Simulation summary

Ge2 S1 Te1 (Cm, #8), (010) surface, 8.0 Å slab
functional: DFT (LDA)
remark: doubtful: it includes the strain energy of another functional's geometry
surface energy γ: 0.45 J m⁻²

CdSn5O6 (Pmm2)
functional: rVV10
volume per atom: 18.4 Å³/atom

tetragonal scheelite BiVO$_{4}$, Cl atom occupying an O lattice site, x_Cl = 3.12%
functional: DFT-r2SCAN
cell spin magnetic moment: 1 μ_B

As2 In6 P3 Sb1 (P31m, #157), C atom occupying a P lattice site, 1/9 substitution
functional: DFT-r2SCAN
remark: doubtful: it includes the strain energy of another functional's geometry
substitution energy: 3.32 eV

Ga1 Ge1 Te1, neutral Te-on-Ge antisite defect in a sheet, cell size N$_{atoms}$ = 24
functional: RPBE
remark: doubtful
vacuum work function: 3.88 eV

Sb1 Sc1 Se1 Te2 (R3m, #160)
functional: LAK
CBM effective mass: 0.36 m_0

Hf4C3N (R-3m)
functional: DFT-PBE
E$_{form}$: -1.25 eV/atom

Nb1 O8 Ta1 V1 W1 (Imm2, #44)
functional: DFT-r2SCAN
remark: doubtful: it includes the strain energy of another functional's geometry
E$_{form}$: -2.59 eV/atom

Ba1 Ge1 Mg1 (P4/nmm, #129), (100) surface, 11.6 Å slab
functional: BLYP
remark: doubtful
DOS near E$_{F}$ (about ±0.2 eV): 0.279 states/eV per atom

Al1 Cd1 Cr1 S4 (Imma, #74)
functional: DFT (LDA)
largest local magnetic moment (spin contribution): 2.694 μ_B

PdAuSn2 (P-3m1), (11-20) surface, 6.2 Å film
functional: DFT-PBEsol
vacuum work function: 4.27 eV

Cd4S3Se (P3m1), neutral S interstitial, 32-atom cell, from the pure elements
functional: DFT-r2SCAN
formation enthalpy: 1.52 eV

α-NaH$_{2}$N (Fddd, #70), neutral N interstitial, cell size N$_{atoms}$ = 32
functional: DFT-PBEsol
cell spin magnetic moment: 1 μ_B
largest local magnetic moment (spin contribution): 0.322 μ_B

Al2 B1 Ga1 N4 (Pm, #6), neutral N vacancy (next to 4 Al), 32-atom supercell, elemental reference states
functional: r2SCAN+rVV10
formation enthalpy: 6.18 eV

Mg3 Se1 Te2 (P6$_{3}$mc, #186), (10-10) surface, 7.8 Å slab
functional: DFT-PBE
surface energy γ: 0.29 J m⁻²

CaMn2Ge2 (I4/mmm), (100) surface, 3.9 Å film
functional: DFT-PBEsol
vacuum work function: 3.98 eV

CoFe (Cmmm), (100) surface, 7.1 Å film
functional: DFT-PBE
net magnetization: 2.28 μ_B/atom

alpha-V$_{2}$O$_{5}$, nanosheet, 1L
functional: PBE+D3(BJ)
VBM depth below vacuum: 8.85 eV

Hf1 Se6 Sn2 (C2/m, #12)
functional: DFT (LDA)
remark: doubtful: it includes the strain energy of another functional's geometry
E$_{form}$: -0.61 eV/atom

TiRuO4 (I41md)
functional: DFT-PBE
DOS near E$_{F}$ (about ±0.4 eV): 0.465 states/eV per atom

Co1 Fe1 Ni6 (P4/mmm, #123)
functional: DFT-PBEsol
unit-cell parameter a: 3.476 Å
unit cell dimension c: 6.964 Å

Mo1 Se1 Te1 (R3m, #160)
functional: PBE+D3(BJ)
calculated lowest direct bandgap: 1.304 eV

O2 W1, (100) surface slab, roughly 10 Å in thickness, outermost O sites occupied by Se
functional: DFT-PBE
calculated band-gap energy: 0.00 eV

orthorhombic LiMgN, (001) surface, 7.5 Å slab
functional: DFT-PBE
calculated lowest direct bandgap: 0.447 eV
experiment: bulk LiMgN (alloy, Fm-3m): band gap = 3.2 eV (photoacoustic spectroscopy)